| Formula | Symmetry | Case | Theory | Remark | Result | expt. |
|---|---|---|---|---|---|---|
| Li$_{2}$InCd | #225 | under 2 GPa pressure | PET-OMat-S (machine-learned potential) | - | incompressibility 39 GPa | - |
| W$_{3}$MoS$_{8}$ | #44 | [100], [010] shear strain component = +0.75% | GFN1-xTB (tight binding) | - | hole effective mass m$_{h}$* harmonically averaged over directions 1.014 m_e | - |
| HfGeSi$_{2}$O$_{8}$ | #44 | - | GGA-PBE | - | calculated minimum direct band gap 2.343 eV | - |
| PdFeZn$_{2}$ | #123 | - | SevenNet-0 (machine-learned potential) | doubtful: it relaxed to a cell whose proportions differ from the given one's by over 8% | elastic stiffness constant C$_{44}$ 46.64 GPa; Poisson's ratio from the Hill-averaged bulk and shear moduli 0.387; isotropic aggregate V$_{P}$ 4.429 km s⁻¹; speed of sound (shear waves, polycrystal) 1.900 km s⁻¹; θ$_{D}$ from the mean sound velocity 266.5 K | - |
| δ′-NbN | - | - | GGA-PBEsol | - | θ$_{D}$ from the mean sound velocity 720.7 K | NbN (hexagonal epsilon-NbN, P63/mmc): Debye temperature 738 K (ceramic, 300 K, from elastic constants, ultrasonic interferometry) |
| alpha-quartz GeO$_{2}$ | #154 | - | LDA | - | cell volume per atom 12.9 Å^3/atom | volume 13.53 Å³/atom (diffraction) |
| NbMoN2 | P-6m2 | at 15 GPa | MACE-MPA-0 (machine-learned potential) | - | cell volume per atom 10.2 Å^3/atom | - |
| SnGe$_{5}$N$_{8}$ | #166 | (11-20)-plane biaxial strain: -2.4%, cell clamped out of plane | r²SCAN | - | m$_{e}$* 0.30 m_e | - |
| Bi$_{2}$Sb$_{2}$S$_{3}$Te$_{3}$ | #160 | - | r²SCAN+D3(BJ) | doubtful: the k-points may have missed a band edge, or a crossing of bands | m$_{e}$* 0.60 m_e | - |
| FeCo$_{2}$Ga | #65 | (001)-plane biaxial strain: +3%, cell clamped out of plane | SevenNet-0 (machine-learned potential) | - | E$_{strained}$ − E$_{unstrained}$ 22.56 meV per atom; mean biaxial stress (tension positive) 9.801 GPa | - |
| PtPd$_{3}$CuAl$_{3}$ | #99 | - | GGA-PBE | - | DOS near E$_{F}$ (about ±0.2 eV) 0.396 states/eV per atom | - |
| Nb$_{2}$CAs MAX phase | - | - | WC | - | DOS near E$_{F}$ (about ±0.2 eV) 0.349 states/eV per atom | - |
| TaWTe4 | - | sheet, +2% biaxial strain in its plane | revPBE | - | DOS near E$_{F}$ (about ±0.2 eV) 0.623 states/eV per atom | - |
| wurtzite CdS | P63mc | - | LDA | - | cell volume per atom 23.6 Å^3/atom | volume 25.12 Å³/atom (diffraction) |
| β-Cr$_{2}$N | - | ε$_{biax}$ = +1.5% in the (0001) plane | PW91 | - | DOS near E$_{F}$ (about ±0.2 eV) 1.010 states/eV per atom | - |
| Sn$_{3}$Si$_{5}$ | #215 | uniaxial [111] strain of -1.2% | MACE-MPA-0 (machine-learned potential) | - | E$_{strained}$ − E$_{unstrained}$ 0.978 meV per atom; axial stress under uniaxial loading (tensile positive) -1.019 GPa | - |
| MgZnO$_{2}$ | #160 | - | HSE06@PBE | - | calculated minimum direct band gap 3.473 eV | MgZnO2 (alloy, P63mc): band gap 4.5 eV (film) |
| WSnTe$_{4}$ | #31 | - | rev-vdW-DF2 | - | DOS near E$_{F}$ (about ±0.4 eV) 0.542 states/eV per atom | - |
| S2 Se2 V1 W1 | P3m1, no. 156 | - | PBE+D3(BJ) | - | E$_{form}$ -0.80 eV atom⁻¹ | - |
| Ga4NSb3 | Amm2 | - | LAK | - | DOS near E$_{F}$ (about ±0.2 eV) 0.235 states/eV per atom | - |
| ZrGe$_{3}$O$_{8}$ | #10 | keeping the ZrTi$_{3}$O$_{8}$ lattice | GGA-PBEsol | - | mean NN distance 1.963 Å; ⟨d⟩ from the Ge site to its 6 NNs 1.957 Å | - |
| Sr$_{2}$HfSnS$_{6}$ | #164 | - | GGA-PBE | doubtful: it includes the strain energy of another functional's geometry | E$_{form}$ -1.29 eV atom⁻¹ | - |
| CdZn$_{3}$Te$_{4}$ | #8 | - | RPBE | - | m$_{e}$* 0.07 m_e | - |
| Sc$_{3}$In$_{2}$N$_{5}$ | #166 | - | LDA | - | calculated minimum direct band gap 1.094 eV | - |
| TiVC$_{2}$ | #166 | - | r²SCAN | - | cell volume per atom 9.5 Å^3/atom | - |
| In4SbAs3 | P-43m | - | GGA-PBE | doubtful | Voigt–Reuss–Hill shear modulus 17.31 GPa; Hill-averaged Young's modulus 46.15 GPa; elastic stiffness constant C$_{11}$ 62.76 GPa; elastic stiffness constant C$_{12}$ 37.72 GPa; elastic stiffness constant C$_{44}$ 21.51 GPa; Poisson's ratio from the Hill-averaged bulk and shear moduli 0.333 | - |
| wurtzite AlN | P63mc | - | RPBE+D4 | - | static dielectric constant ε$_{0}$ 8.4 | static permittivity 8.5 (wurtzite, 300 K) |
| Mg$_{3}$Cu$_{5}$O$_{8}$ | #6 | - | SevenNet-0 (machine-learned potential) | - | incompressibility 113 GPa | - |
| MgSn$_{3}$O$_{4}$ | #8 | - | PBE0@PBE | - | calculated minimum direct band gap 2.670 eV | - |
| In$_{3}$Al$_{2}$BN$_{6}$ | #157 | uniaxial [0001] strain of +0.5% | GGA-PBE | - | cell volume per atom 12.3 Å^3/atom | - |
| 2H-Au | - | - | EAM (force field) | - | cell volume per atom 17.0 Å^3/atom | volume 17.77 Å³/atom (diffraction) |
| CdZnO$_{2}$ | #160 | keeping the MgZnO$_{2}$ lattice | GGA-PBEsol | - | frequency of the lowest Γ-point optical mode (negative values denote imaginary frequencies) -44.66 cm^-1 | - |